DFT results

At the r2SCAN level, Mn2 Ni1 Pd1 Pt2 Ru2 (C2/m) (remark: doubtful) shows a mean bond length between the Ru site and its 12 nearest neighbours of 2.695 Å.
According to r2SCAN, Ga4 N3 P1 (Amm2) (remark: doubtful: the result may have an error that comes from the set-up or the analysis) has an average Ga-site bond length (first coordination sphere) of 2.046 Å.
At the PET-MAD-S 1.6 (machine-learned potential) level, V3B4 (Immm) shows a cell volume per atom of 8.4 Å³/atom. As measured, it has a volume of 8.52 Å³/atom (diffraction).
According to mBEEF, MnGa2Al6 (P-62m) (+2% uniaxial strain along [0001], other dimensions held) (remark: doubtful) has a DOS within ~0.2 eV of EF of 0.327 states/eV per atom.
According to r2SCAN+rVV10, Sn4AtI7 (Cm) has a directionally averaged hole effective mass (harmonic mean) of 0.777 m_0.
At the r2SCAN level, C1 Si5 (R32) shows a density of 2.592 g/cm³, a mean nearest-neighbour (NN) spacing of 2.042 Å, a unit-cell edge length a of 6.183 Å, a lattice constant c of 17.70 Å and a mean bond length between the C site and its 4 nearest neighbours of 1.922 Å.
According to r2SCAN, MgCd2Hg2S5 (R3m) (at 4 GPa) has a unit-cell edge length a of 4.067 Å, a lattice constant c of 49.65 Å, a density of 5.678 g/cm³, a mean nearest-neighbour (NN) spacing of 2.473 Å, a shortest Mg–X distance (X in the first shell) of 2.396 Å and a maximum first-shell Mg–neighbour separation r_max of 2.432 Å.
According to TASK, GeSe2 (P41212) has a calculated lowest direct bandgap of 2.424 eV. When GeSe2 (P21/c) is measured, the band gap is 2.5 eV (crystalline).
At the PBEsol level, LaCoO3 (lanthanum cobalt oxide) (Imma) shows a total magnetic moment per atom of 0.23 μB/atom. Experimentally, LaCoO3 (perovskite, pseudocubic) has a saturation moment per atom of 0.7 μB (10 K, per Co, at 25 kOe in plane; epitaxial film, tensile-strained on SrTiO3/Si(100), SQUID magnetometry).
At the PBEsol level, Pb2Bi2S7 (Imma) (remark: doubtful) shows a DOS within ~0.4 eV of EF of 0.262 states/eV per atom.
At the PBEsol+D3(BJ) level, Al6 S1 Se5 (P3m1) (pressure: 1.5 GPa) shows a directionally averaged hole effective mass (harmonic mean) of 0.424 m_0.
At the TPSS level, AlNbCN (P-6m2) shows a DOS within ~0.2 eV of EF of 0.441 states/eV per atom.
According to BEEF-vdW, CrCo3 intermetallic (Pm-3m) has a B0 of 251 GPa.
At the PBEsol level, WTi2IrO8 (tungsten titanium iridium oxide) (Cmm2) (ε_[001] = +1.5%, uniaxial) shows a cell volume per atom of 10.8 Å³/atom.
At the PBEsol level, As1 Bi1 Fr3 Na2 Rb1 (P3m1) (with the lattice vectors of Cs3RbNa2BiAs) shows a DOS within ~0.2 eV of EF of 0.430 states/eV per atom.
At the r2SCAN level, SrHfN2O8 (P-3) shows a directionally averaged hole effective mass (harmonic mean) of 1.725 m_0.
According to PBEsol, Sc3BiO (scandium bismuth oxide) (Pm-3m) has a DOS within ~0.2 eV of EF of 1.119 states/eV per atom.
According to AM05, ordered PbSe0.5S0.5 (P4/mmm) has a calculated lowest direct bandgap of 0.185 eV. In experiments on PbSe0.5S0.5 (alloy, Fm-3m), the band gap is 0.33 eV (300 K).
According to PBEsol, Co3Cu2In intermetallic (C2/m) has a mean bond length between the In site and its 12 nearest neighbours of 2.630 Å.
According to r2SCAN, CsCrS2 (Immm) has a DOS within ~0.2 eV of EF of 0.408 states/eV per atom and a spin polarization around the Fermi energy of 100 %.
According to GW (G0W0 from r2SCAN), Pb3CdTe4 (lead cadmium telluride) (R-3m) has a calculated lowest direct bandgap of 1.253 eV.
At the HSE06 level, Sb4 Se8 Si1 (F-43m) shows a calculated bandgap energy of 1.06 eV.
At the rVV10 level, C6H5I2N (P2_12_12_1) (-1% (010) biaxial strain) shows a calculated bandgap energy of 2.58 eV.
According to LDA, ordered Ta0.75Nb0.25C (Fmm2) has a DOS within ~0.2 eV of EF of 0.830 states/eV per atom.